First-principles data

Compound & Symmetry & Theory & Atomic volume [Å³ per atom] & experiment \\
\hline
Zn3Cd3Te2S2Se2 & Cm & PET-OMat-S (machine-learned potential) & 27 & - \\
Pt3TeSe4S & Cm & r2SCAN+D3(BJ) & 21 & - \\
HgLiK2F6 & Fm-3m & LDA & 13 & - \\
Ru3VGe2 & P4/mmm & PBEsol & 13 & - \\
Mg5Y & R32 & MEAM (force field) & 24 & - \\
RuBa3N3 & P6_3/m & r2SCAN & 23 & - \\
gudmundite (FeSbS) & - & r2SCAN & 16 & volume = 16.59 Å³/atom (diffraction) \\
SnGe3S4Se4 & P222 & r2SCAN+D3(BJ) & 28 & - \\
CoFe4Zr5 & P4/mmm & PBEsol & 15 & - \\
CoRhIrRu2 & C2/c & PBEsol & 13 & - \\
orthorhombic AgCNS & - & PET-MAD-S 1.6 (machine-learned potential) & 20 & volume = 20.16 Å³/atom (diffraction) \\
In2S2Se & C2/c & HSE06 & 23 & - \\
TaMo3C2N2 & P-6m2 & r2SCAN & 10 & - \\
AgMg3Au2Pt2 & R-3m & MACE-MPA-0 (machine-learned potential) & 17 & - \\
CdK4P2 & R-3m & N12-SX & 35 & - \\
Sc2AsSb & P4/mmm & r2SCAN+SOC & 23 & - \\
Mn2TaB4 & Immm & PBEsol & 9 & - \\
Y4Sb2PBi & P4/mmm & PBEsol & 27 & - \\
CuYSrSTe2 & Cmcm & PET-OMat-S+D3(BJ) (machine-learned potential) & 25 & - \\
MnCo3 & I4/mmm & MACE-MPA-0 (machine-learned potential) & 11 & - \\
AuAg3Pd20 & I4/mmm & PBEsol & 15 & - \\
HfTe & P4/nmm & r2SCAN+D3(BJ) & 25 & - \\
Hg2Cd2MgTe5 & Imm2 & PET-OMAD-S (machine-learned potential) & 34 & - \\
Bi4SeTe5 & P2/m & HSE06+D3 & 34 & - \\